PBE0 gives BeHfO₃ (beryllium hafnium oxide) (space group No. 167) a heat of formation of -3.2 eV per atom.
r2SCAN meta-GGA predicts that Cu₃InS₃ (copper indium sulfide) (space group No. 148) has a heat of formation of -0.4 eV per atom.
r2SCAN+rVV10 predicts that Fr2CsYBr6 (space group Fm-3m) has a heat of formation of -2.1 eV per atom.
r2SCAN meta-GGA gives NbSr₇Si₂N₉ (space group No. 11) a heat of formation of -1.2 eV per atom.
r2SCAN meta-GGA predicts that Li₄Ag₂F₁₁ (lithium silver fluoride) (space group No. 38) has a heat of formation of -2.0 eV per atom.
r2SCAN meta-GGA predicts that Li3Ni4P4 (space group I4/mmm) has a heat of formation of -0.7 eV per atom.
DFT (PBEsol) gives BaSiH₂ (space group No. 62) a heat of formation of -0.4 eV per atom.
r2SCAN+rVV10 gives Li₂CuO₂ (lithium copper oxide) (space group No. 14) a heat of formation of -1.4 eV per atom. Experiment gives Li2CuO2 (Immm) a formation enthalpy of -778.2 kJ/mol, or -1.613 eV/atom (powder, 298 K, oxide melt drop solution calorimetry).